With DFT-r2SCAN, we obtain for the Mg-Ag compound Mg5Ag (Cm) a cell volume per atom of 20.9 Å3/atom.

With DFT-r2SCAN, we obtain for the titanium niobium germanide Ti3Nb2Ge3 (P63/mcm) an imaginary dielectric function ε_2 (interband only) at 0.5 eV of 55, an imaginary dielectric function ε_2 (interband only) at 0.75 eV of 31, an imaginary dielectric function ε_2 (interband only) at 1 eV of 36, an imaginary dielectric function ε_2 (interband only) at 1.25 eV of 40, an imaginary dielectric function ε_2 (interband only) at 1.5 eV of 30 and an imaginary dielectric function ε_2 (interband only) at 2 eV of 21.

Calculations on the Cr-Fe-Ga compound CrFe4Ga (Imma) with DFT-r2SCAN yield an EFG tensor eigenvalue V_zz for Cr of -1.61 ×10²¹ V/m², a Cr quadrupolar asymmetry parameter η_Q of 0.45, a magnitude of C_Q(Cr) of 5.85 MHz, a highest ν_NQR(Cr) of 3.02 MHz, an EFG tensor eigenvalue V_zz for Ga of 1.93 ×10²¹ V/m² and a Ga quadrupolar asymmetry parameter η_Q of 0.90.

Experiment gives AlO8Te2V (P21/c) a band gap of 2.9 eV (UV-vis diffuse reflectance). With DFT-r2SCAN, we obtain for AlO8Te2V (P21/c) a band gap E_g neglecting spin-orbit coupling (r2SCAN) of 2.94 eV.

Calculations on the strontium lanthanum silicide SrLaSi2 (Amm2) with DFT-r2SCAN yield a ΔE_f of -0.64 eV/atom.

With r2SCAN+rVV10, we obtain for NbHS2 (R3m) a cell volume per atom of 15.1 Å3/atom.

Calculations on BaPt2GaGe (I4mm) with DFT-r2SCAN yield a Fermi-level DOS projected onto Ba 5d orbitals (per eV per Ba atom) of 0.30, a Fermi-level DOS projected onto Pt 5d orbitals (per eV per Pt atom) of 0.36, a Fermi-level DOS projected onto Ga 4s orbitals (per eV per Ga atom) of 0.073, a Fermi-level DOS projected onto Ga 4p orbitals (per eV per Ga atom) of 0.45, a Fermi-level DOS projected onto Ge 4s orbitals (per eV per Ge atom) of 0.062 and a Fermi-level DOS projected onto Ge 4p orbitals (per eV per Ge atom) of 0.47.

Calculations on Sc2Se (P63/mmc) with DFT-r2SCAN yield a reflectance trough wavelength of 460 nm and a reflectivity at the dip of 27 %.

Calculations on the hafnium zirconium antimonide HfZrSb (Pnma) with DFT-r2SCAN yield a per-atom electron population of the occupied Sb(5p) states of 3.6 and a band center ε_5p − E_F of occupied Sb states of -3.77 eV.

With DFT-r2SCAN, we obtain for the lanthanum nickel copper boride La2Ni4CuB4 (C2/m) a volume-specific absorption cross-section σ_abs/V of a small sphere in H₂O (400–700 nm) of 15 μm²/μm³ and a volume-specific absorption cross-section σ_abs/V of a small sphere in H₂O (700–1350 nm) of 4.4 μm²/μm³.

Calculations on CuKSe3Te (P21/m) with r2SCAN+rVV10 yield an onset of interband transitions of 0.65 eV, a solar absorptivity of the opaque material of 61 %, a luminous transmittance T_lum for a 10 nm thin film of 29 %, a width of the hyperbolic frequency range of 0.08 eV and an average interband ε₂ between 800 and 2500 nm of 3.6.

Calculations on Cs2K2HgAs2 (R-3m) with r2SCAN+rVV10 yield a shortest Hg–As bond length of 2.48 Å, a shortest K–As bond length of 3.52 Å and a shortest Cs–As bond length of 3.64 Å.